formula & space group & system & measured & functional & remark & result \\
\hline
K4CaSnSe2Te2 & Pm & on the lattice of K4SnPbSe2Te2 & - & revM06 & - & theoretical smallest direct gap 3.280 eV \\
cubic CsYbCl3 & - & uniaxial strain ∥ [110]: +2.4%, transverse dimensions constant & - & DFT-HSE06 & - & theoretical smallest direct gap 3.109 eV \\
NaIn2GaCl4 & P2/m & - & - & SCAN & - & theoretical smallest direct gap 1.679 eV \\
Cs4H4TeS3 & Cm & - & - & DFT-PBEsol & - & theoretical smallest direct gap 1.405 eV \\
aluminium monoxycarbide & I-42d & uniaxial strain ε = -1% along [100] & - & DFT-HSE06 & - & theoretical smallest direct gap 3.245 eV \\
YZnPO & R-3m & +4.5% shear strain between [1-100] and [11-20] & - & optB88-vdW & - & theoretical smallest direct gap 1.207 eV \\
GaAl2PAs2 & I-4m2 & -2% uniaxial strain along [001] & - & DFT-HSE06 & - & theoretical smallest direct gap 2.093 eV \\
GeSe2 & C2221 & - & GeSe2 (P21/c): band gap = 2.74 eV (at an unstated temperature) & r2SCAN+D3(BJ) & - & theoretical smallest direct gap 1.605 eV \\
IrPTe & Pca21 & lattice fixed to that of IrAsTe & - & optB88-vdW & - & theoretical smallest direct gap 1.427 eV \\
LaLuY2O6 & Pm & uniaxial strain ε = -0.5% along [100] & - & DD-RSH-CAM & - & theoretical smallest direct gap 6.742 eV \\
magnesium germanium nitride & R3m & - & MgGeN2 (Pna21): band gap = 4.28 eV (film, optical transmittance) & r2SCANh & - & theoretical smallest direct gap 1.340 eV \\
Al3BN4 & R3m & - & - & LDA+SOC & - & theoretical smallest direct gap 3.727 eV \\
ordered In0.25Al0.75N & Pm & - & - & DD-RSH-CAM & - & theoretical smallest direct gap 3.864 eV \\
Mg3SSe2 & Immm & +1% biaxial strain parallel to (001) & - & DFT-HSE06 & - & theoretical smallest direct gap 2.949 eV \\
ordered Hf0.75Zr0.25O2 & P-4m2 & -2.25% equibiaxial strain in (100), other strain components zero & - & WC & - & theoretical smallest direct gap 4.332 eV \\
InGa2AlAs4 & Cm & lattice fixed to that of InGa2AlP4 & - & rMGGAC & - & theoretical smallest direct gap 2.071 eV \\
Ir4As4Se3S & R3 & - & - & DFT-PBEsol & - & theoretical smallest direct gap 1.818 eV \\
K2CdSiSe4 & I-42m & - & - & DFT-PBEsol & - & theoretical smallest direct gap 2.378 eV \\
HgSb2Se2Cl2 & C2/m & +2.4% biaxial strain parallel to (001) & - & GW (G₀W₀@PBE) & - & theoretical smallest direct gap 1.756 eV \\
CsRbLi2Hg2S4 & Cmm2 & - & - & RS-DDH & - & theoretical smallest direct gap 4.484 eV \\
SnPtS2Se2 & C2/m & uniaxial strain ε = +0.8% along [001] & - & HSE06+D3(BJ) & - & theoretical smallest direct gap 1.668 eV; energy relative to the unstrained cell 0.542 meV/atom; uniaxial stress, positive in tension 1.020 GPa \\
Pb3ZnSe2Te2 & R3m & - & - & DFT-r2SCAN & doubtful: this method may have relaxed the cell to another structure than the given one & theoretical smallest direct gap 1.152 eV \\
Cs2AuAs & Cmcm & pressurized to 4 GPa & - & DFT-HSE06 & - & theoretical smallest direct gap 1.373 eV \\
LuSeCl & F-43m & - & - & DFT-HSE06 & - & theoretical smallest direct gap 3.088 eV; median energy of the optical transitions 7.382 eV \\
Be6S5O & P31m & - & - & DFT-HSE06 & - & theoretical smallest direct gap 4.763 eV \\
Cs2TiTeO6 & Fm-3m & - & - & DFT-HSE06 & - & theoretical smallest direct gap 2.271 eV; median energy of the optical transitions 8.229 eV \\
Zr3SeS5 & R3 & -1% biaxial strain parallel to (0001) & - & DD-RSH-CAM & - & theoretical smallest direct gap 2.236 eV \\
CaV2O6 & C2/m & -0.5% uniaxial strain along [001] & - & vdW-DF2 & - & theoretical smallest direct gap 2.557 eV \\
KAlSiO4 & I-4 & - & - & DFT-PBEsol & - & theoretical smallest direct gap 4.729 eV \\
Ga2Al2As2PSb & P2 & - & - & DFT-HSE06 & - & theoretical smallest direct gap 1.142 eV \\
ordered GaSe0.75S1.25 & P1 & +2.4% equibiaxial strain in (001), other strain components zero & - & DD-RSH-CAM & - & theoretical smallest direct gap 2.231 eV \\
Ga7P6As & R3m & - & - & PBEsol0 & - & theoretical smallest direct gap 2.749 eV \\